Calculated properties

When HfNi$_2$Si$_2$ in I4/mmm is calculated with PET-OMat-S (machine-learned potential), the volume is 13.5 Å³/atom. When Ga$_2$AlPSb$_2$ in P3m1 is calculated with PBEsol+D3, the density of states within about 0.4 eV of the Fermi level is 0.059 states/eV per atom. We ran r2SCAN+D3(BJ) on boron substituting for silicon (site 2 of 2) in 4H-silicon carbide (sublattice concentration 1/16) and found that its calculated widest gap near the Fermi level is 2.368 eV and its calculated gap between filled and empty levels is 0.000 eV. Experiment gives undoped SiC (4H, P63mc) a band gap of 3.2 eV (298 K). We ran DFT (LDA) on Heusler Ru$_2$TiSn (110) (slab thickness = 8.8 Å) and found that its work function is 4.63 eV. When hexagonal sodium bismuthide (0001) in P6$_3$/mmc (slab thickness = 19.3 Å) is calculated with MS2 (remark: doubtful: the gap is so narrow that the bands may be crossed or inverted), the calculated band gap is 0.12 eV. As measured, Na3Bi (monolayer (single triple layer), (001) oriented, P63/mmc) has a band gap of 0.44 eV (monolayer, film, 5 K, scanning tunnelling spectroscopy). We ran MACE-MPA-0+D3(BJ) (machine-learned potential) on a nanosheet of ScSbSe$_2$Te in R3m (2 layers thick) and found that its cleavage energy is 0.57 J/m2. We ran RPBE on a nanosheet of HfSnS$_2$Se$_2$ in Pm (2 layers thick) (remark: doubtful) and found that its work function is 5.71 eV. We ran optB88-vdW on ScAg$_2$ (001) in I4/mmm (slab thickness = 4.5 Å) and found that its work function is 4.14 eV. When ZrSSe in P6$_3$mc is calculated with r2SCAN+D3(BJ), the density of states within about 0.4 eV of the Fermi level is 0.129 states/eV per atom. We ran DFT (PBEsol) on SnGe$_3$ (11$\bar{2}$0) in R3m (6.3 Å film with H-terminated surfaces) and found that its surface energy relative to the bulk and H2 molecules is 0.357 J/m². We ran PET-OMat-S (machine-learned potential) on Cd substituting for Ga in In2GaAlO6 in R3 (1 in 4) and found that its substitution energy is 3.22 eV. When CdHg$_2$S$_3$ in Cmc2$_1$ is calculated with Stillinger-Weber (force field), the volume is 25.0 Å³/atom. When the (001) surface of BaMoS4 in I41/a (8.1 Å film) is calculated with HSE06@PBE, the calculated band gap is 2.40 eV. We ran DFT (r2SCAN) on a neutral native oxygen interstitial in trirutile magnesium antimonate (36-atom supercell, elemental reference states) and found that its formation energy is 2.44 eV. We ran HSE06@PBE on an atomically thin sheet of CdMgCl₄ and found that its ionization energy is 8.83 eV. When fluorine substituting for oxygen (site 1 of 4) in MgZn$_3$O$_4$ in P3m1 (sublattice concentration 1/16) is calculated with DFT (PBE), the lattice constant a is 3.309 Å, the lattice constant c is 10.57 Å, the mean distance from the doped site to its 4 nearest neighbours is 2.192 Å and the change in volume per atom is 1.961 %. We ran DFT (LDA) on a nanosheet of 2H-tungsten telluride in P6$_3$/mmc (1 layer thick) and found that its calculated smallest direct gap is 1.117 eV. When MnFe$_2$Ni$_9$ (0001) in P$\bar{3}$m1 (slab thickness = 12.1 Å) is calculated with MACE-MPA-0 (machine-learned potential), the surface energy is 2.52 J/m2. We ran DFT (PBE) on boron substituting for nitrogen (site 3 of 3) in Ti$_5$ZrN$_6$ in P$\bar{3}$m1 (5.56% B-doped) and found that its density of states within about 0.4 eV of the Fermi level is 0.397 states/eV per atom. When a (110) film of IrV (about 8 Å thick) is calculated with DFT (PBE), the work function is 4.79 eV. When the (10-10) surface of HfSiO4 in P63mc (5.1 Å film) is calculated with DFT (PBEsol), the calculated band gap is 4.56 eV. When bulk HfSiO4 (amorphous) is measured, the band gap is 6.0 eV. We ran DFT (PBEsol) on Bi substituting for Si in Y5Si3 in P63/mcm (8.33% Bi) and found that its density of states within about 0.4 eV of the Fermi level is 0.683 states/eV per atom. When the (010) surface of NaMnH4 in Cmmm (6.8 Å film) is calculated with PET-OMat-S (machine-learned potential), the surface energy is 0.08 J/m2. We ran DFT (PBE) on phosphorus substituting for silicon (site 5 of 9) in Ge$_7$Si$_9$ in Pm (sublattice concentration 1/18) and found that its calculated widest gap near the Fermi level is 0.319 eV and its calculated gap between filled and empty levels is 0.000 eV.